## monoclinic PtWS4 [No. 10], under an applied pressure of 0.5 GPa
r²SCAN results
density of states within about 0.2 eV of the Fermi level: 0.426 states/eV per atom

## TaNbAsP [Imm2], -3% biaxial strain in the (001) plane, other dimensions held
MACE-MPA-0 (machine-learned potential) results
energy relative to the unstrained cell: 55.29 meV/atom
mean in-plane stress, positive in tension: -19.80 GPa

## α-CsCl [No. 221]
GGA-PBE results
calculated band gap: 5.0 eV
experiment: band gap = 8.3 eV (CsCl type, mostly low-temperature values)

## tetragonal NbNO [No. 109], under an applied pressure of 8 GPa
RPBE results
calculated smallest direct gap: 1.483 eV
experiment: NbNO (P21/c): optical gap = 2.1 eV (at an unstated temperature, on a film)

## NaCl-type SnAs
r2SCAN+rVV10 results
density of states within about 0.2 eV of the Fermi level: 0.311 states/eV per atom
mean Fermi velocity: 15.05 10⁵ m/s

## trigonal ordered In0.5Ga0.5P [No. 156], under biaxial strain of -1.2% in the (0001) plane
GGA-PBEsol results
strain normal to the (0001) plane: 0.570 %

## orthorhombic Ni2Fe [No. 65]
GGA-PBE results
volume: 11 Å³/atom

## tetragonal BiAgCs2IBr5 [No. 107], under an applied pressure of 2 GPa
GGA-PBEsol results
change in volume: -6.241 %

## rhombohedral NbTaNa2Se6 [No. 146]
r²SCAN results
density: 5.324 g/cm³
mean distance to the nearest neighbour: 2.510 Å
lattice constant a: 6.968 Å
lattice constant c: 17.66 Å
mean distance from the Se site to its 2 nearest neighbours: 2.612 Å

## rhombohedral Zr4C3 [No. 166]
GGA-PBE results
remark: doubtful: it includes the strain energy of another functional's geometry
formation energy: -0.9 eV/atom

## InS, freestanding sheet
GGA-PBEsol results
mean in-plane Young's modulus of the sheet: 27.76 N/m

## hexagonal Ta6BSi2 [No. 189]
PET-OMat-S (machine-learned potential) results
shear modulus (Hill average): 119.5 GPa
Young's modulus (Hill average): 301.4 GPa
elastic constant C11: 375.9 GPa
elastic constant C12: 147.6 GPa
elastic constant C13: 135.3 GPa
elastic constant C33: 312.6 GPa